First-principles data

| compound | symmetry | system | functional | remark | result | experimental value |
|---|---|---|---|---|---|---|
| tetragonal Sn₃Mn₄Ba₄Ge | I4mm | - | DFT-r2SCAN | not the ground state; without LO-TO splitting | highest phonon wavenumber at q = 0 (without LO–TO splitting) 174 cm-1 | - |
| rhombohedral Hf₂SrBaO₆ | R3 | - | DFT-PBEsol | - | volume 15 Å³/atom | - |
| tetragonal CdSiP₂ | I4̄2d | +1.5% axial strain along [100] at fixed cross-section | r2SCAN+D3(BJ) | - | ΔE vs. the undeformed cell 1.892 meV atom⁻¹; tension-positive uniaxial stress 1.918 GPa | - |
| orthorhombic Mn₂SiSe₄ | Cmmm | - | DFT-PBEsol | - | ΔEf -0.3 eV atom⁻¹ | - |
| trigonal ZnBa₂H₆ | P3̄m1 | - | DFT-PBEsol | without LO-TO splitting | highest phonon wavenumber at q = 0 (without LO–TO splitting) 1200 cm-1 | - |
| HfZrSi2O8 | I-4 | -1.2% biaxial strain in the (001) plane | DFT-PBEsol | - | ΔE vs. the undeformed cell 4.475 meV atom⁻¹; average in-plane stress (tensile positive) -6.218 GPa | - |
| MgTiN2 | R-3m | +3% biaxial strain in the (0001) plane | revM06 | - | theoretical band gap Eg 3.2 eV | - |
| zinc-blende ZnSe | F-43m | - | BEEF-vdW | - | volume 24 Å³/atom | volume = 22.76 Å³/atom (diffraction) |